Computed values

compound; space group; functional; result; experiment
Cr2O3; R-3c; r2SCAN; volume 9.6 Å^3/atom; volume 9.66 Å³/atom (diffraction)
tetragonal Ba₂MgO₂Cl₂; I4/mmm, #139; r2SCAN; formation enthalpy -2.89 eV atom⁻¹; -
LaCoO2F; P4/mmm; r2SCAN; volume 12.2 Å^3/atom; -
MnGe; P213; r2SCAN; net magnetization 0.00 μ_B/atom; "saturation moment per atom 0.95 μB (B20, in a saturating field, 5 K, approximate; field-induced technical saturation above about 13 T, helimagnet, magnetization curves)"